DFT results

formula  symmetry  system  experiment  functional  remark  result
LiIn  Fd-3m  -  volume = 19.53 Å³/atom (diffraction)  AM05  -  average volume per atom 20 Å³/atom
beta-lead fluoride  -  -  highest zone-centre phonon = 257 cm⁻¹ (300 K, Raman scattering)  HSEsol  without LO-TO splitting  highest phonon wavenumber at q = 0 (without LO–TO splitting) 251 cm-1
orthorhombic Ga₂Na₂GeS₆  Fdd2  -  -  rVV10  -  formation energy per atom -0.8 eV atom⁻¹
zinc-blende gallium arsenide  F4̄3m  -  highest zone-centre phonon = 268.2 cm⁻¹ (far-infrared ellipsometry)  revTPSS  without LO-TO splitting  highest phonon wavenumber at q = 0 (without LO–TO splitting) 259 cm-1
cubic yttrium gallium garnet (Y₃Ga₅O₁₂)  Ia3̄d  single point on the r2SCAN geometry  refractive index = 1.916 (at 1086.7 nm, minimum deviation)  r²SCAN with independent particles and HSE06's gap, at 589 nm  -  refractive index 1.92; birefringence 0.000
monoclinic CuBa₂TeO₆  C2/m  -  -  DFT-PBEsol  -  a-axis lattice constant 10.258 angstrom; unit cell dimension b 5.677 angstrom; c-axis lattice parameter 10.153 angstrom; interaxial angle β 107.65 °
cubic Sn₃Ce  Pm3̄m  -  -  BLYP  in its own antiferromagnetic order  net magnetization 0.0 μB/atom
cubic Laves phase Rh₂Gd  -  -  -  r²SCAN+rVV10  -  Gd spin moment 7.12 Bohr magnetons
monoclinic Mg₇Si₄O₁₆H₂  C2  -  -  r²SCAN+D3  -  calculated E_gap 5.5 eV
orthorhombic tetraindium tritelluride (In₄Te₃)  Pnnm  -  formation enthalpy = -235.5 kJ/mol (powder, 298.15 K, bomb calorimetry of the reaction with Te to InTe)  PBE0  -  formation energy per atom -0.4 eV atom⁻¹
cubic trichromium silicide (Cr₃Si)  Pm3̄n  -  -  hybrid DFT (HSE06)  in its own antiferromagnetic order  net magnetization 0.0 μB/atom
rhombohedral rhenium trichloride (ReCl₃)  R3̄m  -  volume = 26.13 Å³/atom (diffraction)  DFT (LDA)  -  average volume per atom 24 Å³/atom
tetragonal sodium borohydride (NaBH₄)  P4₂/nmc  -  -  DFT (r2SCAN)  in the model cell's axes, which needn't be the real crystal's  C11 46.9 GPa; C12 8.1 GPa; C33 50.6 GPa; C44 10.1 GPa; C66 9.5 GPa
B-type samarium oxide  -  -  volume = 14.97 Å³/atom (diffraction)  r²SCAN+D4  -  average volume per atom 15 Å³/atom
MgO  Fm-3m  -  static permittivity = 9.8 (at 10 GHz)  BLYP  -  static dielectric constant κ 12
K3Nb2AsSe11  Cc  on the r2SCAN+rVV10 structure  -  B3LYP  -  calculated E_gap 2.3 eV